Calculated properties

[HSE06] MgCd2HgTe4 [P-42m], at 4 GPa: computed minimum direct energy gap = 1.694 eV
[GFN1-xTB (tight binding)] InGa3N3As [Cm, No. 8], +1% biaxial strain parallel to (010): ΔE vs. the undeformed cell = 1.576 meV per atom, average in-plane stress (σ_xx + σ_yy)/2 (tensile > 0) = 1.512 GPa
[PBEsol] ordered Cd0.4Zn0.6Te [I-4m2, No. 119] (remark: without LO-TO splitting): top zone-centre optical mode = 190 cm⁻¹
[PBEsol] K2NiF4-type Ba2ZrO4, under an applied pressure of 12 GPa: volume = 15.2 A^3/atom [expt.: Ba2ZrO4 (I4/mmm) at ambient pressure: volume 17.16 Å³/atom (diffraction)]